| formula | symmetry | system | functional | result | measured |
|---|---|---|---|---|---|
| TiMoSi₂ | Pmn2₁ | - | PBE | unit cell dimension a 3.964 Å; cell parameter along the b axis 6.064 Å; c-axis length 4.854 Å; D_calc 5.693 g/cc; ⟨dNN⟩ 2.520 Å; closest atom–atom distance 2.507 Å | - |
| silica | - | thin (0001)-oriented layer, thickness ≈ 9 Å | PBEsol | unit cell dimension a 4.958 Å; cell parameter along the b axis 8.588 Å; ⟨dNN⟩ 1.593 Å; thickness d from the bottommost to the topmost atom 8.154 Å | - |
| WMoS₃Se | P3m1 | phosphorus-for-sulfur substitution (P(S)) (site 3 of 3), 3.7% P substitution | PBE+D3(BJ) | unit cell dimension a 3.186 Å; c-axis length 12.15 Å; doped-site bond distance d_avg, averaged over the 3 nearest neighbours 2.436 Å; relative change in mean atomic volume -0.510 % | - |
| ZrTiSi₂ | Pmn2₁ | - | PBE | unit cell dimension a 3.727 Å; cell parameter along the b axis 6.771 Å; c-axis length 5.184 Å | - |
| Ti₈C₅ | R3̄m | boron-for-carbon substitution (B(C)) (site 2 of 3), 1/10 substitution | PBEsol | unit cell dimension a 6.109 Å; c-axis length 14.75 Å; doped-site bond distance d_avg, averaged over the 6 nearest neighbours 2.199 Å; relative change in mean atomic volume 1.285 % | - |
| CoNi3Si8 | Pmmm | Ga substituting for Si (next to 4 Ni), 1 in 16 | PBEsol | unit cell dimension a 3.787 Å; cell parameter along the b axis 5.354 Å; c-axis length 7.605 Å; doped-site bond distance d_avg, averaged over the 4 nearest neighbours 2.382 Å; relative change in mean atomic volume 0.455 % | - |
| WMoSTe₃ | P3m1 | vanadium-for-molybdenum substitution, 1/4 substitution | rVV10 | unit cell dimension a 3.495 Å; c-axis length 13.77 Å; doped-site bond distance d_avg, averaged over the 6 nearest neighbours 2.702 Å; relative change in mean atomic volume -0.202 % | - |
| chalcopyrite zinc tin antimonide | - | - | PBEsol | unit cell dimension a 6.277 Å; c-axis length 12.62 Å; D_calc 5.713 g/cc; ⟨dNN⟩ 2.676 Å; closest atom–atom distance 2.625 Å | a = 6.284, c = 12.556 Å (295 K, powder XRD), density = 5.752 g/cm³ (chalcopyrite, X-ray) |
| Ge₅Si | R3 | gallium-for-silicon substitution (Ga(Si)) (site 2 of 2), 1/4 substitution | PBE | unit cell dimension a 6.965 Å; c-axis length 20.04 Å; doped-site bond distance d_avg, averaged over the 4 nearest neighbours 2.478 Å; relative change in mean atomic volume 0.536 % | - |
| HfSnS₄ | P3̄m1 | bismuth-for-hafnium substitution (Bi(Hf)), 1/4 substitution | r²SCAN+rVV10 | unit cell dimension a 3.683 Å; doped-site bond distance d_avg, averaged over the 6 nearest neighbours 2.681 Å | - |
| cobalt ditelluride | Pnnm | zinc-for-cobalt substitution (Zn(Co)), 1/8 substitution | PBEsol | unit cell dimension a 5.297 Å; cell parameter along the b axis 6.274 Å; c-axis length 3.894 Å; doped-site bond distance d_avg, averaged over the 6 nearest neighbours 2.711 Å; relative change in mean atomic volume 2.892 % | - |
| LuNbSe₄ | P6̄m2 | molybdenum-for-niobium substitution (Mo(Nb)), doped at 1 in 4, biaxially strained by -1% in the (0001) plane | PBE+D3(BJ) | unit cell dimension a 3.492 Å; c-axis length 12.98 Å; doped-site bond distance d_avg, averaged over the 6 nearest neighbours 2.571 Å; relative change in mean atomic volume -0.463 % | - |
| TiV₂MoO₁₀ | P4 | chlorine-for-oxygen substitution (Cl(O)) (next to 1 Ti), 1/20 substitution | PBE | unit cell dimension a 6.639 Å; avg. dopant–NN distance 2.432 Å | - |
| SnGe₂Si₃N₈ | Pm | aluminum-for-silicon substitution (Al(Si)) (site 2 of 3), 1/9 substitution | PBE | unit cell dimension a 7.979 Å; cell parameter along the b axis 3.075 Å; c-axis length 8.106 Å; doped-site bond distance d_avg, averaged over the 4 nearest neighbours 1.907 Å; relative change in mean atomic volume 1.341 % | - |
| GeSi₂ | P3m1 | gallium-for-germanium substitution (Ga(Ge)) (site 3 of 4), 25% Ga substitution | PBEsol | unit cell dimension a 3.875 Å; c-axis length 19.42 Å; doped-site bond distance d_avg, averaged over the 4 nearest neighbours 2.477 Å; relative change in mean atomic volume 0.234 % | - |
| Sc₇InN₈ | C2/m | - | PBE | unit cell dimension a 11.12 Å; cell parameter along the b axis 6.415 Å; c-axis length 5.558 Å; interaxial angle β in the conventional cell 109.5 degrees | - |